Calculated properties

Q: What does MACE-MPA-0 (machine-learned potential) give for copper manganese carbide (CuMn7C2) (P4/mmm)?
A: The atomic volume is 10.9 Å³ per atom.

Task: estimate the PBEsol result for D022 titanium trialuminide ((001) plane strained biaxially by +3%, remaining dimensions unchanged) (remark: doubtful).
Answer: strain energy per atom 22.48 meV per atom

Task: estimate the PW91 result for Ge2N2O (Cmc21) (+1% biaxial strain in the (001) plane).
Answer: conduction-band effective mass 0.32 m₀

Task: estimate the PBEsol result for scandium iron bismuth oxide (Sc2FeBiO6) (R3) (remark: doubtful).
Answer: conduction-band effective mass 3.76 m₀

Q: What does PBE give for lanthanum lutetium aluminum oxide (LaLuAl2O6) (R32) ((0001) biaxial strain, ε = +2.4%)?
A: The theoretical Eg is 4.67 eV.

Q: What does PBE+D3(BJ) give for ReSTe (P-6m2) (under 6 GPa pressure) (remark: doubtful)?
A: The maximum local spin moment is 0.420 Bohr magnetons.

Task: estimate the PET-MAD-S 1.6 (machine-learned potential) result for Pt4Sn3Si3 (P-6m2).
Answer: atomic volume 18.9 Å³ per atom

Q: What does WC give for SnSi2O6 (C2) (at 3 GPa)?
A: The conduction-band effective mass is 0.51 m₀.

Task: estimate the PBEsol result for the Sc-Ta-Al compound ScTaAl2 (Pmn21).
Answer: ΔHf -0.15 eV/atom

Q: What does PBE+D3(BJ) give for rock salt silver chloride (Fm-3m) (initially in the B1 phase)?
A: The theoretical Eg is 0.88 eV.
In the lab, it shows a band gap of 3.2 eV (rock-salt, 300 K, indirect).

Q: What does vdW-DF-cx give for TiNbCSi (R3m) (on the lattice of HfNbCSi)?
A: The theoretical Eg is 0.00 eV.

Task: estimate the PET-OMat-S (machine-learned potential) result for Ba2TiPbO6 (Fm-3m) (-2.4% biaxial strain in the (001) plane).
Answer: atomic volume 14.2 Å³ per atom

Task: estimate the rev-vdW-DF2 result for PbSiSb2 (R3m) (under 2 GPa pressure).
Answer: atomic volume 29.2 Å³ per atom

Q: What does r2SCAN give for thorium gallium hydride (Th2GaH4) (I4/mcm)?
A: The DOS near EF (about ±0.4 eV) is 0.236 states/eV per atom, the isotropic shear modulus μ (Hill approximation) is 67.62 GPa, the E_VRH is 166.8 GPa, the C11 is 194.5 GPa, the C12 is 56.27 GPa and the C13 is 56.18 GPa.

Q: What does LDA give for the Nb-Co-Al compound NbCo2Al (P4/mmm)?
A: The ΔHf is -0.41 eV/atom.

Q: What does LDA give for ordered MnSe0.5Te0.5 (P-4m2) (remark: not the ground state)?
A: The average vF is 1.991 10⁵ m/s and the maximum local spin moment is 4.253 Bohr magnetons.

Q: What does r2SCAN give for Y2PF3 (Cmmm) (under 2 GPa pressure) (remark: without LO-TO splitting)?
A: The highest optical phonon frequency at Γ is 541 cm^-1.

Task: estimate the r2SCAN result for Mg2Cl3Br (P-6m2) (remark: without LO-TO splitting).
Answer: highest optical phonon frequency at Γ 341 cm^-1

Task: estimate the PBE result for barium tin zirconium oxide (BaSnZr2O6) (P4/mmm) (remark: doubtful: it includes the strain energy of another functional's geometry).
Answer: ΔHf -2.79 eV/atom

Q: What does PBEsol+D3 give for defect stannite ZnIn2Se4 (I-42m)?
A: The ΔE relative to I-4 is 4.64 meV per atom.

Q: What does r2SCAN give for ordered Sn0.125Si0.875 (Amm2) ((001) plane strained biaxially by +2%, remaining dimensions unchanged) (remark: without LO-TO splitting)?
A: The highest optical phonon frequency at Γ is 473 cm^-1.

Task: estimate the PBE result for HgZn7S6Se2 (Cm).
Answer: length of lattice vector a 26.73 Å, unit-cell edge length b 3.935 Å, c-axis length 6.850 Å, density 4.808 g/cm^3, avg. NN distance rNN 2.384 Å and conventional unit-cell parameter β 104.8 °

Task: estimate the PBE result for orthorhombic Tl-2201 (Cmce) ((001) biaxial strain, ε = -0.8%).
Answer: atomic volume 16.5 Å³ per atom
When unstrained Tl2Ba2CuO6 (Cmce) is measured, the volume is 15.87 Å³/atom (diffraction).

Task: estimate the PBEsol result for ZnC2Se2 (Pc) (under 8 GPa pressure).
Answer: first-shell Se bond distance (max.) 2.041 Å and ΔV/V0 -9.472 %

Q: What does PBE give for Mg5Cu2O7 (I4/mmm)?
A: The density is 4.453 g/cm^3, the avg. NN distance rNN is 2.105 Å, the length of lattice vector a is 3.012 Å, the c-axis length is 29.64 Å and the ⟨d⟩ from the Cu site to its 6 NNs is 2.129 Å.

Q: What does HSE06 give for an atomically thin sheet of nickel(II) oxide (with the lattice vectors of SnO)?
A: The maximum local spin moment is 0.000 Bohr magnetons.

Q: What does PBEsol give for mercury (P6/mmm)?
A: The atomic volume is 24.5 Å³ per atom.
When Hg (P21/c) is measured, the volume is 45.13 Å³/atom (diffraction).

Task: estimate the MACE-MPA-0 (machine-learned potential) result for ordered Ta0.5Nb0.5C (R-3m).
Answer: atomic volume 11.3 Å³ per atom

Task: estimate the GFN1-xTB (tight binding) result for ordered In0.75Al0.25N (C2/m) (uniaxial strain ε = +1% along [001]).
Answer: strain energy per atom 1.009 meV per atom and uniaxial stress (tension positive) 2.302 GPa

Q: What does HSE06 give for an atomically thin sheet of gallium trichloride (with the lattice vectors of ScCl3)?
A: The theoretical minimum vertical band gap is 5.195 eV.

Task: estimate the LDA result for hafnium tungsten oxide (HfWO4) (Cmmm) (with the lattice vectors of HfZrO4).
Answer: DOS near EF (about ±0.2 eV) 0.887 states/eV per atom

Q: What does PBE+U give for cesium aluminum vanadium oxide (Cs2Al2V2O9) (P-1)?
A: The ΔHf is -2.77 eV/atom.